DFT results

r2SCAN meta-GGA gives the rhombohedral Cd1 Cs2 K2 P2 (112̄0) surface [R3̄m] (film thickness 11.5 Å) an IP of 2.54 eV.
HSE12s gives the As_Co defect in trigonal Al1 Co2 Si2 [P3̄m1] (x_As = 5.56%) a density of states N(E) averaged over approximately E_F ± 0.4 eV of 0.141 states/eV per atom.
r2SCAN meta-GGA gives the cubic Ag1 Mg2 Ni1 (1 1 0) surface [Fm3̄m] (film thickness 4.5 Å) an electron work function of 3.60 eV.
r2SCAN meta-GGA predicts that the V_Sb× defect in monoclinic Bi3 Sb1 Y4 [P2/c] (32 atoms per supercell, pure elements as reference) has a formation energy of 3.73 eV.
DFT (PBEsol) predicts that monoclinic Cr3 Mn2 Rb1 S8 [Cm] has a V/N of 17.2 Å3/atom.
HISS gives the tetragonal Ag4 Al1 La5 (1 1 0) surface [P4/mmm] (film thickness 10.6 Å) (remark: doubtful: it includes the strain energy of another functional's geometry) a surface energy γ of 0.84 J/m2.
TM gives the Ir_Si defect in C54 titanium disilicide [Fddd] (site fraction 1/24) a density of states N(E) averaged over approximately E_F ± 0.4 eV of 0.430 states/eV per atom.
r2SCAN meta-GGA gives the tetragonal C4 Nb1 Ta2 Ti1 (1 1 0) surface [P4mm] (film thickness 6.6 Å) (remark: doubtful) an electron work function of 3.38 eV.
HSE06 hybrid DFT gives Ga4NAsPSb [C2] a V/N of 19.8 Å3/atom.
evGW@r²SCAN predicts that the V_Te× defect (site 2 of 2) in monoclinic In2 Li2 S1 Te3 [C2] (supercell size: 32 atoms) has a calculated largest gap near E_F of 2.373 eV and a calculated energy gap between occupied and unoccupied states of 2.373 eV.
PBEsol+DMFT gives hexagonal niobium diboride a largest screened d-shell local moment in the paramagnetic phase of 0.000 μ_B and a largest unscreened (instantaneous) d-shell local moment of 1.677 μ_B.
N12 gives the tetragonal Ge1 Hg1 Te4 Tl2 (1 0 0) surface [I4̄2m] (film thickness 8.3 Å) a calculated min. direct gap of 1.196 eV.
DFT (PBEsol) predicts that a thin film exposing the (100) face of P1 Si1 Ta1 (with a thickness of about 8 Å, orientation given in the ordered crystal's own axes) has a density of states N(E) averaged over approximately E_F ± 0.2 eV of 0.442 states/eV per atom.
SevenNet-0 (machine-learned potential) gives hcp copper a V/N of 11.8 Å3/atom. Experimentally, Cu (Fm-3m) has a volume of 11.49 Å³/atom (180 K, diffraction).
r2SCAN meta-GGA predicts that the hexagonal In1 Sn3 (0001) surface [P6₃/mmc] (film thickness 10.9 Å) (remark: doubtful) has a density of states N(E) averaged over approximately E_F ± 0.2 eV of 0.428 states/eV per atom.
HSEsol gives the (11-20) surface of CdInSbS [R3m] (4.4 Å film) a CBM depth below vacuum of 3.23 eV.